Computed values

compound; space group; case; method; remark; result; measured
Ba2SiVS6; P-3m1; -; DFT (PBEsol); -; "lattice constant a 6.625 Å; lattice constant c 5.598 Å; density 4.261 g/cm³; mean distance to the nearest neighbour 2.512 Å"; -
LiSbS2; R-3m; -; HSE06@PBE; -; calculated smallest direct gap 1.455 eV; -
MnFe5Se6; P-3m1; +2.4% biaxial strain in the (0001) plane; DFT (LDA); doubtful; energy relative to the unstrained cell 6.835 meV/atom; -
MnHg2Te3; Cm; +4.5% shear strain between [010] and [001]; HSEsol; -; net moment 0.00 μB/atom; -
ordered W0.5Mo0.5Te2; Cm; -; DFT (LDA); -; volume 24.6 Å³/atom; -
Sc2Ge2O5; P-3m1; -; rev-vdW-DF2; -; "lattice constant a 3.256 Å; lattice constant c 12.83 Å; density 4.442 g/cm³; mean distance to the nearest neighbour 2.202 Å"; -
ordered PbZr0.5Ti0.5O3; P4/mmm; -; DFT (PBEsol); -; lowest optical phonon at the zone centre (negative if imaginary) -209.2 cm⁻¹; -
rock-salt ZnO; -; -; DFT (PBEsol); doubtful: it includes the strain energy of another functional's geometry; energy relative to the zinc blende structure 103.8 meV/atom; -
Ta5N6; P6_3/mcm; +1% uniaxial strain along [11-20]; rev-vdW-DF2; doubtful; density of states within about 0.4 eV of the Fermi level 0.281 states/eV per atom; -
KLaHf2O6; P4/mmm; -; DFT (LDA); -; volume 13.3 Å³/atom; -
ordered Mo0.5W0.5S2; P-6m2; -; DFT (PBE); doubtful: it includes the strain energy of another functional's geometry; energy of formation -0.84 eV/atom; -
PdTe2; Pa-3; at 3 GPa; DFT (PBEsol); -; calculated band gap 0.00 eV; PdTe2 (P-3m1) at ambient pressure: band gap = 0 eV (a metal, no gap)